First-principles data

- cubic WN₂ (Fd3̄m): PET-MAD-S 1.6 (machine-learned potential) average volume per atom 26 A^3/atom [observed: WN2 (R-3m): volume = 13.18 Å³/atom (diffraction)]
- monoclinic Lu₂GaAlO₆ (C2/m): MACE-MPA-0 (machine-learned potential) average volume per atom 11 A^3/atom
- trigonal Ga₄TeSe₂S (P3m1), (0001)-plane biaxial strain: -1.5%: PET-MAD-S 1.6+D3(BJ) (machine-learned potential) average volume per atom 24 A^3/atom
- tetragonal In₅P₄Sb (I4̄m2): PET-MAD-S 1.6+D3(BJ) (machine-learned potential) average volume per atom 27 A^3/atom
- cubic Cs₂AgScCl₆ (Fm3̄m): r2SCAN average volume per atom 29 A^3/atom
- orthorhombic GeS (Pnma): rev-vdW-DF2 average volume per atom 21 A^3/atom [observed: volume = 20.48 Å³/atom (diffraction)]
- orthorhombic NbMoCSi (Pmm2): r2SCAN average volume per atom 14 A^3/atom
- rhombohedral NbSiCSn (R3m): rev-vdW-DF2 average volume per atom 16 A^3/atom
- Ba2GaTaN4 (P4mm): PBEsol average volume per atom 16 A^3/atom
- rhombohedral Hg₅S₃Se₂ (R3m), (0001)-plane biaxial strain: -1%: MACE-MPA-0+D3(BJ) (machine-learned potential) average volume per atom 27 A^3/atom
- cubic Zr₃N₄ (Fd3̄m): rSCAN average volume per atom 14 A^3/atom [observed: Zr3N4 (I-43d): volume = 10.94 Å³/atom (diffraction)]
- kesterite Cu₂ZnSnSe₄ (I4̄), (001)-plane biaxial strain: +0.75%: PET-OMAD-S+D3(BJ) (machine-learned potential) average volume per atom 22 A^3/atom [observed: unstrained Cu2ZnSnSe4 (I-42m): volume = 22.93 Å³/atom (diffraction)]
- rhombohedral Mn₃TeO₆ (R3̄), uniaxial strain ε = +0.5% along [112̄0]: PBEsol average volume per atom 12 A^3/atom [observed: unstrained Mn3TeO6 (R-3): volume = 12.11 Å³/atom (293 K, diffraction)]
- GaN (P63/mmc): GFN1-xTB (tight binding) average volume per atom 11 A^3/atom [observed: GaN (P63mc): volume = 11.52 Å³/atom (diffraction)]
- tetragonal SrAg₂Si₂ (I4/mmm), (001)-plane biaxial strain: +2%: PBEsol average volume per atom 20 A^3/atom [observed: unstrained SrAg2Si2 (I4/mmm): volume = 20.11 Å³/atom (diffraction)]
- Ti3Ta2Nb3C4 (P3m1), +1.2% biaxial strain in the (0001) plane: PBEsol average volume per atom 14 A^3/atom